Au2TiIn (Fm-3m): theory against experiment

Volume. Calculations give 17.62 Å³/atom with PET-OMAD-S (machine-learned potential), 17.12 Å³/atom with LDA, 18.5 Å³/atom with PBE, 17.65 Å³/atom with PBEsol and 18.08 Å³/atom with r²SCAN. Experiment gives 17.38 Å³/atom (diffraction).

Lattice constant a. Calculations give 6.56 Å with PBEsol. In the lab it is 6.527 Å (Cu2AlMn type, powder, major phase of a two-phase alloy, X-ray diffraction).